First-principles data

## CsRbCu$_2$O$_4$ (Amm2, No. 38)
optB88-vdW results
calculated bandgap energy: 0.84 eV

## WMoSe$_2$Te$_2$ (Pm, No. 6), freestanding sheet, 2-layer
optB88-vdW results
calculated bandgap energy: 1.07 eV

## SrLi$_4$CTe(11$\bar{2}$0) surface (R3m, No. 160), slab thickness = 4.3 Å
HSE06 results
remark: doubtful: the cells may differ in a second way, such as a distortion that only some of them made, so their differences needn't come from the stated change
calculated bandgap energy: 0.86 eV

## Mg$_6$As$_3$P (R$\bar{3}$m, No. 166)
PBE results
calculated bandgap energy: 0.68 eV

## CoNbO$_4$(001) surface (C2/m, No. 12), slab thickness = 12.2 Å
PBEsol results
remark: doubtful
calculated bandgap energy: 0.00 eV

## zinc blende TiC(110) surface, slab thickness = 10.0 Å
HSE06 results
calculated bandgap energy: 0.93 eV

## Mn$_9$AgIr$_2$N$_3$ (P$\bar{3}$m1, No. 164)
r²SCAN results
calculated bandgap energy: 0.00 eV

## face-centered cubic Ir
LDA results
calculated bandgap energy: 0.00 eV
expt.: band gap 0 eV (a metal, no gap)

## Co$_2$NiSi$_6$ (I4/mmm, No. 139)
PW91 results
calculated bandgap energy: 0.00 eV

## wurtzite ZnSe(11$\bar{2}$0) surface, slab thickness = 6.0 Å
HSE06@PBE results
calculated bandgap energy: 3.33 eV
expt.: bulk ZnSe (wurtzite, P63mc): band gap 2.8 eV (0 K, direct)

## rock salt MgSe(001) surface, slab thickness = 10.9 Å
HSE06@PBE results
calculated bandgap energy: 2.93 eV
expt.: bulk MgSe (zinc blende, F-43m): band gap 4.05 eV (300 K)

## LiAuI$_4$ (P2$_1$/c, No. 14), freestanding sheet, 2-layer
HSE06@PBE results
calculated bandgap energy: 1.26 eV